Formula  Symmetry  System  observed  Theory  Result
SnSi5C6  Cm  Bi incorporated on the Sn sublattice, 1 in 4  -  DFT-PBE  lattice parameter a 5.519 Å; unit cell dimension b 9.576 Å; unit cell dimension c 5.509 Å; avg. dopant–NN distance (4 neighbors) 2.195 Å; volume change per atom 0.534 %
arsenopyrite FeAsS  -  -  a = 5.761, b = 5.684, c = 5.767 Å (single crystal, 298 K, single-crystal X-ray diffraction, on the paper's own axes), density 6.2 g/cm³ (arsenopyrite)  DFT-PBEsol  lattice parameter a 5.655 Å; unit cell dimension b 5.587 Å; unit cell dimension c 5.678 Å; ρ 6.509 g/cm^3; mean nearest-neighbor separation 2.222 Å; lattice angle β of the conventional cell 112.2 degrees
SnSb2S2Te2  -  isolated sheet, under -0.5% of biaxial strain in its plane  -  DFT-PBEsol  lattice parameter a 4.096 Å; out-of-plane distance between the outermost atoms 10.14 Å
BiNaSSe  R3m  -  -  DFT-PBEsol  lattice parameter a 4.089 Å; unit cell dimension c 20.63 Å; ρ 5.722 g/cm^3; mean nearest-neighbor separation 2.874 Å; separation of the closest pair of atoms 2.840 Å
NiRb2Te2  C2/m  -  -  DFT-PBE  lattice parameter a 9.059 Å; unit cell dimension b 10.91 Å; unit cell dimension c 3.911 Å
Al2NP  R3m  Ge incorporated on the P sublattice, 14.3% Ge  -  DFT-PBE  lattice parameter a 3.440 Å; unit cell dimension c 17.83 Å; avg. dopant–NN distance (4 neighbors) 2.372 Å; volume change per atom -0.371 %
Ge2SiC  P3m1  -  -  DFT-PBEsol  lattice parameter a 3.508 Å; unit cell dimension c 12.00 Å
half-Heusler ZnLiN  -  Cd incorporated on the Li sublattice, 1 in 16  -  DFT-PBEsol  lattice parameter a 4.918 Å; avg. dopant–NN distance (4 neighbors) 2.284 Å; volume change per atom 4.228 %
PdNiSi  P31m  Ge substituting for Si (next to 6 Ni and 3 Pd), 1 in 9  -  DFT-r2SCAN  lattice parameter a 6.086 Å; unit cell dimension c 3.526 Å; avg. dopant–NN distance (9 neighbors) 2.411 Å; volume change per atom 0.855 %
Sr2ZrTiO6  I4/m  -  -  DFT-PBEsol  lattice parameter a 5.618 Å; unit cell dimension c 8.085 Å; ρ 5.340 g/cm^3; mean nearest-neighbor separation 2.099 Å; separation of the closest pair of atoms 1.960 Å
PdRuSi4  R-3m  In incorporated on the Si sublattice (10-fold site), 1 in 16  -  DFT-PBE  lattice parameter a 4.118 Å; unit cell dimension c 19.79 Å; avg. dopant–NN distance (10 neighbors) 2.798 Å; volume change per atom 2.878 %
WTaTe4  P-6m2  -  -  rev-vdW-DF2  lattice parameter a 3.618 Å; unit cell dimension c 14.01 Å
Al2MgSi2  P-3m1  -  Al2MgSi2 (P-3m1): a = 4.05, c = 6.74 Å (nanostructure)  DFT-PBEsol  lattice parameter a 4.062 Å; unit cell dimension c 6.589 Å; ρ 2.372 g/cm^3; mean nearest-neighbor separation 2.555 Å; separation of the closest pair of atoms 2.487 Å
Se  P3121  -  a = 4.366, c = 4.954 Å (gray hexagonal)  PBE+D3(BJ)  lattice parameter a 4.063 Å; unit cell dimension c 5.129 Å
Al2CaSi2  P-3m1  -  a = 4.137, c = 7.131 Å (trigonal Al2CaSi2-type, 298 K, single crystal X-ray diffraction)  DFT-PBEsol  lattice parameter a 4.133 Å; unit cell dimension c 6.994 Å; ρ 2.410 g/cm^3; mean nearest-neighbor separation 2.604 Å; separation of the closest pair of atoms 2.503 Å
AuLa  Cmcm  under -0.5% of biaxial strain in the (001) plane  AuLa (Cmcm): a = 3.95, b = 11.2, c = 4.78 Å (on the paper's own axes)  DFT-PBEsol  lattice parameter a 3.912 Å; unit cell dimension b 11.31 Å; unit cell dimension c 4.792 Å
NiRu5Ti4  P4/mmm  Fe incorporated on the Ru sublattice (next to 4 Ni, 6 Ru and 4 Ti), 5% Fe  -  DFT-PBEsol  lattice parameter a 3.050 Å; unit cell dimension c 14.72 Å; avg. dopant–NN distance (14 neighbors) 2.727 Å; volume change per atom -0.325 %
LuSi2  P6/mmm  -  a = 3.745, c = 4.05 Å (AlB2 type); LuSi2 (phase not stated): density 7.81 g/cm³ (X-ray density)  DFT-PBE  lattice parameter a 4.085 Å; unit cell dimension c 3.782 Å; ρ 7.024 g/cm^3; mean nearest-neighbor separation 2.580 Å; separation of the closest pair of atoms 2.358 Å
ordered In0.4Al0.6Sb0.2As0.8  P1  -  -  DFT-PBE  lattice parameter a 4.233 Å; unit cell dimension b 5.967 Å; unit cell dimension c 11.26 Å
GaSe  -  isolated sheet  -  DFT-PBE  lattice parameter a 3.814 Å; out-of-plane distance between the outermost atoms 4.812 Å
NbTaO5  Pm  Ti incorporated on the Nb sublattice, 1 in 4  -  DFT-PBE  lattice parameter a 3.863 Å; unit cell dimension b 3.877 Å; unit cell dimension c 6.826 Å; avg. dopant–NN distance (6 neighbors) 2.001 Å; volume change per atom -0.594 %
Ga3PAs2  P3m1  Sn incorporated on the P sublattice, 1 in 4  -  DFT-PBEsol  lattice parameter a 3.978 Å; unit cell dimension c 9.831 Å; avg. dopant–NN distance (4 neighbors) 2.571 Å; volume change per atom 3.015 %
Ag3O4  P21/c  -  a = 3.579, b = 9.208, c = 5.677 Å (X-ray diffraction, on the paper's own axes)  DFT-PBE  lattice parameter a 3.789 Å; unit cell dimension b 9.291 Å; unit cell dimension c 5.721 Å; ρ 6.598 g/cm^3; mean nearest-neighbor separation 2.064 Å; lattice angle β of the conventional cell 104.4 degrees
AlInScN3  P3m1  -  -  DFT (LDA)  lattice parameter a 3.094 Å; unit cell dimension c 7.537 Å